First-principles data

r2SCANh gives orthorhombic GaLiS2 a V/N of 20.0 Å³/atom. Experimentally, it has a volume of 20.01 Å³/atom (diffraction).
r2SCAN+rVV10 predicts that MnRh3Sb4 (space group Pm) has a max. atomic moment of 4.07 Bohr magnetons, a μ0M of 0.00 T, a magnitude of the spin polarization at the Fermi level of 0.00 % and an energy of the lowest non-ferromagnetic order relative to the ferromagnetic state of -53.8 meV per magnetic atom.
r2SCAN predicts that Bi2O3 (space group R3m) has a V/N of 25.0 Å³/atom. Measurements on Bi2O3 (P-421c) find a volume of 16.88 Å³/atom (diffraction).
r2SCAN gives Nb3Si (space group Pnma) (nonmagnetic calculation) a ΔHf of -0.50 eV/atom.
PBEsol predicts that AcFe2Ge2 (space group I4/mmm) has a calculated energy gap of 0.00 eV.
r2SCAN gives LuMnSi (space group Pnma) a ΔHf of -0.66 eV/atom.
r2SCAN+rVV10 predicts that Mn2S5Sc2 (space group P2/m) has a density of 3.33 g/cm3, a signed distance to the hull of all other phases (positive above) of 15 meV/atom and an atomisation energy per atom of 5.13 eV/atom.
r2SCAN gives BFeRe2 (space group P63/mmc) a bulk modulus of 283 GPa.
r2SCAN gives GeO5Ru2 (space group P63/mmc) a density of 6.58 g/cm3, a signed distance to the hull of all other phases (positive above) of 314 meV/atom, an atomisation energy per atom of 4.87 eV/atom and a density of states at the Fermi level of 0.19 per eV per atom.
r2SCAN gives a (311)-oriented B3Co3Mn2V surface (space group Pmma) a vacuum work function of 4.75 eV.
r2SCAN gives ordered Sc0.25Ga0.75N (space group Pmn21) a density of 5.63 g/cm3, a signed distance to the hull of all other phases (positive above) of 33 meV/atom and an atomisation energy per atom of 4.96 eV/atom.
r2SCAN predicts that Cs2I6SnSr (space group P63/mmc) has a ΔHf of -1.39 eV/atom.